DFT results

## orthorhombic ordered GeSe0.5Te0.5 in Pmn2_1, orthorhombic
r2SCAN+rVV10 results
lattice constant a: 3.976 Å
lattice constant b: 11.38 Å
lattice constant c: 4.624 Å
density: 5.583 g/cm³
mean distance to the nearest neighbour: 2.639 Å
shortest distance from Ge to its first shell of neighbours: 2.541 Å

## ilmenite-type VCuO3 in R-3, rhombohedral, uniaxial strain ε = +3% along [0001]
r2SCAN meta-GGA results
lattice constant a: 4.903 Å
lattice constant c: 14.48 Å
density: 5.369 g/cm³
mean distance to the nearest neighbour: 1.830 Å
shortest distance from O to its first shell of neighbours: 1.777 Å
longest distance from O to its first shell of neighbours: 2.263 Å

## monoclinic Ga6PAs5 in Cm, monoclinic
r2SCAN meta-GGA results
lattice constant a: 6.894 Å
lattice constant b: 11.94 Å
lattice constant c: 6.893 Å
density: 5.114 g/cm³
mean distance to the nearest neighbour: 2.414 Å
β of the conventional cell: 109.5 °

## In2Ga2NAs3 in P3m1
r2SCAN meta-GGA results
lattice constant a: 3.975 Å
lattice constant c: 13.22 Å
density: 5.579 g/cm³
mean distance to the nearest neighbour: 2.370 Å

## Mg2HgZnS4 in Cm, +1.5% biaxial strain in the (010) plane
HSE06 hybrid DFT results
lattice constant a: 13.42 Å
lattice constant b: 3.949 Å
lattice constant c: 7.073 Å
density: 3.983 g/cm³
mean distance to the nearest neighbour: 2.427 Å
shortest distance from Zn to its first shell of neighbours: 2.370 Å

## monoclinic MnIr5 in Pm, monoclinic, external pressure of 4 GPa
DFT (PBEsol) results
remark: doubtful: a label or description may not fit the structure that was computed
lattice constant a: 2.698 Å
lattice constant b: 4.304 Å
lattice constant c: 7.108 Å

## tetragonal Ni9Pd2Co in P4/mmm, tetragonal
DFT (PBEsol) results
lattice constant a: 3.550 Å
lattice constant c: 10.61 Å
density: 9.936 g/cm³
mean distance to the nearest neighbour: 2.472 Å

## monoclinic PS3F in Pc, monoclinic
HSE06+D3 results
lattice constant a: 5.962 Å
lattice constant b: 6.550 Å
lattice constant c: 7.053 Å
density: 2.022 g/cm³
mean distance to the nearest neighbour: 1.817 Å
β of the conventional cell: 119.4 °

## SmPt2Zn2 in P4/mmm
DFT (PBEsol) results
lattice constant a: 4.076 Å
lattice constant c: 5.620 Å
density: 11.94 g/cm³
mean distance to the nearest neighbour: 2.661 Å
shortest distance from Pt to its first shell of neighbours: 2.535 Å
longest distance from Pt to its first shell of neighbours: 2.604 Å

## monoclinic ZrSeTe in P2_1/m, monoclinic, external pressure of 4 GPa
r2SCAN+D3(BJ) results
lattice constant a: 6.182 Å
lattice constant b: 3.794 Å
lattice constant c: 6.578 Å
density: 6.410 g/cm³
mean distance to the nearest neighbour: 2.724 Å
shortest distance from Te to its first shell of neighbours: 2.856 Å

## triclinic C17H22O5S in P1, triclinic, external pressure of 3 GPa
rVV10 results
lattice constant a: 7.057 Å
lattice constant b: 7.702 Å
lattice constant c: 8.143 Å
density: 1.609 g/cm³
mean distance to the nearest neighbour: 1.159 Å
shortest distance from S to its first shell of neighbours: 1.834 Å
measured: C17H22O5S (P1): a = 7.61, b = 8.278, c = 8.347 Å (single crystal, 100 K, single-crystal X-ray diffraction, on the paper's own axes)

## monoclinic SnCuYS3 in P2_1/m, monoclinic, +1.5% biaxial strain parallel to (001)
HSE06 hybrid DFT results
lattice constant a: 4.082 Å
lattice constant b: 10.40 Å
lattice constant c: 6.642 Å
density: 4.513 g/cm³
mean distance to the nearest neighbour: 2.467 Å
shortest distance from Sn to its first shell of neighbours: 2.677 Å

## orthorhombic ordered Mg0.4Cd0.4Zn0.2Se in Imm2, orthorhombic
DFT (PBEsol) results
lattice constant a: 4.193 Å
lattice constant b: 4.198 Å
lattice constant c: 29.72 Å
density: 4.657 g/cm³
mean distance to the nearest neighbour: 2.549 Å

## In2Al3N3P2 in R3m, +3% uniaxial strain along [0001]
r2SCAN meta-GGA results
lattice constant a: 3.489 Å
lattice constant c: 46.07 Å
density: 4.252 g/cm³
mean distance to the nearest neighbour: 2.092 Å
shortest distance from N to its first shell of neighbours: 1.917 Å
longest distance from N to its first shell of neighbours: 2.178 Å

## tetragonal V4W in I4/m, tetragonal, +2% biaxial strain parallel to (001)
r2SCAN meta-GGA results
lattice constant a: 6.887 Å
lattice constant c: 2.975 Å
density: 9.123 g/cm³
mean distance to the nearest neighbour: 2.623 Å
shortest distance from V to its first shell of neighbours: 2.618 Å
longest distance from V to its first shell of neighbours: 3.089 Å

## rhombohedral Al2Zr6BC in R-3m, rhombohedral
r2SCAN meta-GGA results
lattice constant a: 6.456 Å
lattice constant c: 31.61 Å
density: 5.450 g/cm³
mean distance to the nearest neighbour: 2.464 Å

## tetragonal indium monoxide in P4_12_12, tetragonal
HSE06 hybrid DFT results
lattice constant a: 5.916 Å
lattice constant c: 10.08 Å
density: 4.927 g/cm³
mean distance to the nearest neighbour: 2.066 Å

## orthorhombic Sn3S in Pmm2, orthorhombic, +3% biaxial strain parallel to (001)
r2SCAN meta-GGA results
lattice constant a: 4.367 Å
lattice constant b: 6.040 Å
lattice constant c: 4.257 Å
density: 5.741 g/cm³
mean distance to the nearest neighbour: 2.842 Å
shortest distance from Sn to its first shell of neighbours: 2.687 Å

## rhombohedral Ni4CaSb2 in R-3m, rhombohedral
DFT (PBEsol) results
lattice constant a: 4.111 Å
lattice constant c: 23.87 Å
density: 7.393 g/cm³
mean distance to the nearest neighbour: 2.547 Å

## cubic Li6PO5Cl in F-43m, cubic
HSE06 hybrid DFT results
lattice constant a: 8.212 Å
density: 2.256 g/cm³
mean distance to the nearest neighbour: 1.846 Å
measured: a = 8.223 Å (X-ray diffraction)

## cubic Zn3CoLa in Pm-3m, cubic
r2SCAN meta-GGA results
lattice constant a: 4.588 Å
density: 6.773 g/cm³
mean distance to the nearest neighbour: 2.484 Å
shortest distance from Zn to its first shell of neighbours: 2.294 Å
longest distance from Zn to its first shell of neighbours: 2.294 Å

## monoclinic Sn2In3PdAg2Cu4 in Pm, monoclinic
r2SCAN meta-GGA results
lattice constant a: 7.616 Å
lattice constant b: 4.362 Å
lattice constant c: 14.28 Å
density: 8.241 g/cm³
mean distance to the nearest neighbour: 2.591 Å
β of the conventional cell: 100.3 °

## tetragonal MnPb4Se2Te3 in I4mm, tetragonal, -2.4% biaxial strain parallel to (001)
HSE06 hybrid DFT results
remark: not the ground state
lattice constant a: 4.345 Å
lattice constant c: 31.43 Å
density: 7.973 g/cm³
mean distance to the nearest neighbour: 2.979 Å
shortest distance from Mn to its first shell of neighbours: 2.671 Å
longest distance from Mn to its first shell of neighbours: 3.082 Å

## AlB2-type CrB2 in P6/mmm, +1% biaxial strain in the (0001) plane
DFT (PBEsol) results
lattice constant a: 2.982 Å
lattice constant c: 2.876 Å
density: 5.519 g/cm³
mean distance to the nearest neighbour: 1.896 Å
shortest distance from Cr to its first shell of neighbours: 2.243 Å
longest distance from Cr to its first shell of neighbours: 2.243 Å
measured: unstrained CrB2 (P6/mmm): density = 5.2 g/cm³ (ceramic, bulk density); unstrained CrB2 (hexagonal, P6/mmm): a = 2.973 Å

## monoclinic ordered Be2MgSe0.5Te2.5 in Cm, monoclinic, external pressure of 3 GPa
r2SCAN meta-GGA results
lattice constant a: 13.50 Å
lattice constant b: 4.041 Å
lattice constant c: 11.64 Å
density: 4.659 g/cm³
mean distance to the nearest neighbour: 2.401 Å
shortest distance from Te to its first shell of neighbours: 2.375 Å

## monoclinic SnPdS4 in P2/m, monoclinic
rev-vdW-DF2 results
lattice constant a: 5.309 Å
lattice constant b: 3.646 Å
lattice constant c: 6.254 Å
density: 4.848 g/cm³
mean distance to the nearest neighbour: 2.444 Å
β of the conventional cell: 90.87 °

## Pd2Se3 in R-3m
r2SCAN+rVV10 results
lattice constant a: 3.753 Å
lattice constant c: 48.26 Å
density: 7.612 g/cm³
mean distance to the nearest neighbour: 2.493 Å

## H4PbNCl3 in R3
DFT (PBEsol) results
lattice constant a: 7.438 Å
lattice constant c: 10.64 Å
density: 3.240 g/cm³
mean distance to the nearest neighbour: 1.618 Å

## cubic CdPb3S4 in P-43m, cubic
r2SCAN meta-GGA results
lattice constant a: 6.419 Å
density: 5.414 g/cm³
mean distance to the nearest neighbour: 2.683 Å

## Sn4PbGe3Se2Te6 in Pm
DFT (PBEsol) results
lattice constant a: 7.465 Å
lattice constant b: 4.288 Å
lattice constant c: 14.42 Å
density: 6.659 g/cm³
mean distance to the nearest neighbour: 2.922 Å
β of the conventional cell: 99.88 °

## monoclinic Ni5CrC2N2 in Cm, monoclinic, external pressure of 3 GPa
r2SCAN meta-GGA results
lattice constant a: 9.513 Å
lattice constant b: 2.702 Å
lattice constant c: 6.711 Å
density: 7.676 g/cm³
mean distance to the nearest neighbour: 1.930 Å
shortest distance from N to its first shell of neighbours: 1.897 Å

## rhombohedral LaFeO3 in R-3c
r2SCAN meta-GGA results
lattice constant a: 5.611 Å
lattice constant c: 13.44 Å
density: 6.600 g/cm³
mean distance to the nearest neighbour: 2.088 Å
shortest distance from La to its first shell of neighbours: 2.397 Å
longest distance from La to its first shell of neighbours: 2.794 Å
measured: LaFeO3 (orthorhombic perovskite, Pbnm setting, Pnma): density = 6.656 g/cm³ (X-ray density)